{"compound": "C", "space_group": "Fd-3m", "system": "(111) surface, 16.4 Å film, hydrogen-capped", "method": "GGA-PBE", "ionization energy [eV]": 3.37}
{"compound": "Al5 Cu2 Ni3", "space_group": "P4/mmm, tetragonal", "method": "r²SCAN", "density of states within about 0.2 eV of the Fermi level [states/eV per atom]": 0.262}
{"compound": "HfSiC2", "space_group": "R3m", "system": "neutral H interstitial, 28-atom cell, from the pure elements", "method": "rSCAN", "remark": "doubtful: it includes the strain energy of another functional's geometry", "formation energy [eV]": 0.93}
{"compound": "B3 Ga1 P4", "space_group": "P-43m, cubic", "method": "GGA-PBE", "volume [Å³/atom]": 13.8}
{"compound": "ordered InTe₀.₅Se₀.₅", "space_group": "R3m, rhombohedral", "system": "freestanding sheet, thickness of 3 layers", "method": "r²SCAN+rVV10", "remark": "doubtful", "ionization energy [eV]": 5.60}
{"compound": "orthorhombic magnesium germanium nitride", "method": "DFT-LDA", "lattice constant a [Å]": 5.459, "lattice constant b [Å]": 6.566, "lattice constant c [Å]": 5.135, "experimental value": "a = 5.502, b = 6.625, c = 5.184 Å (293 K, powder XRD, on the paper's own axes)"}
{"compound": "Gd1 Li1 Se2(11-20) surface", "space_group": "R-3m, rhombohedral", "system": "d_slab = 8.1 Å", "method": "GGA-PBEsol", "surface energy [J/m2]": 0.78}
{"compound": "KCNS", "space_group": "Pbcm", "method": "r²SCAN", "computed band gap [eV]": 4.52}
{"compound": "ordered Cd₀.₈Zn₀.₂Te(100) surface", "space_group": "Imm2, orthorhombic", "system": "d_slab = 4.6 Å", "method": "GGA-PBE", "ionization energy [eV]": 5.41}
{"compound": "Al2 In1 N3(10-10) surface", "space_group": "P-3m1, trigonal", "system": "d_slab = 13.1 Å", "method": "PBE+D3(BJ)", "remark": "doubtful: it includes the strain energy of another functional's geometry", "surface energy [J/m2]": 3.27}
{"compound": "ordered InAs₀.₅Sb₀.₅", "space_group": "R-3m, rhombohedral", "system": "V_As×, calculated in a cell of 28 atoms", "method": "GGA-PBE", "mean outward shift of the defect site's first shell of neighbours [Å]": 0.345, "largest shift of a host atom [Å]": 0.373}
{"compound": "Li15Si4", "space_group": "I-43d", "system": "neutral Li vacancy (13-fold site), 38-atom cell, Li-rich", "method": "PET-OMat-S (machine-learned potential)", "formation energy [eV]": 1.15}
{"compound": "RuAl (ruthenium aluminide)", "space_group": "P2₁3, cubic", "system": "(001) facet, d_slab = 4.8 Å", "method": "optB88-vdW", "remark": "doubtful: it includes the strain energy of another functional's geometry", "surface energy [J/m2]": 1.99}
{"compound": "PbSO3", "space_group": "P21/m", "system": "(010) surface, 8.0 Å film", "method": "GGA-PBEsol", "mean distance to the nearest neighbour [Å]": 1.736, "distance between the film's outermost nuclei [Å]": 7.590, "shortest distance between two atoms [Å]": 1.519}
{"compound": "AlGa2N3", "space_group": "Imm2", "system": "(100) surface, 9.5 Å film", "method": "GGA-PBEsol", "ionization energy [eV]": 5.82}
{"compound": "C1 N1 Nb2(100) surface", "space_group": "Imm2, orthorhombic", "system": "d_slab = 4.5 Å", "method": "GGA-PBEsol", "work function [eV]": 4.03}